Simulation summary

## stishovite (SiO2) (P42/mnm, no. 136)
DFT-PBE results
volume: 8 Å³ per atom
measured: volume 7.77 Å³/atom (300 K, diffraction)

## MgSn3O4 (P4mm), at 8 GPa
MACE-MPA-0+D3(BJ) (machine-learned potential) results
volume: 15 Å³ per atom

## ordered Mg0.25Zn0.75O (Cm, no. 8)
PET-MAD-S 1.6 (machine-learned potential) results
volume: 12 Å³ per atom

## HfSeTe (C2/m, no. 12), Cm site ordering, fraction of unlike pairs = 58%
PBE+D3(BJ) results
volume: 27 Å³ per atom

## GePb6C (Pm)
DFT (LDA) results
volume: 26 Å³ per atom

## RbCuMnS2 (I-4m2, no. 119), under biaxial strain of +1% in the (100) plane
SevenNet-l3i5 (machine-learned potential) results
volume: 22 Å³ per atom

## PtAg6CuAl8 (Pmmm, no. 47)
DFT (LDA) results
volume: 15 Å³ per atom

## fluorite-type NbH2 (Fm-3m)
PW91 results
volume: 8 Å³ per atom
measured: volume 7.92 Å³/atom (diffraction)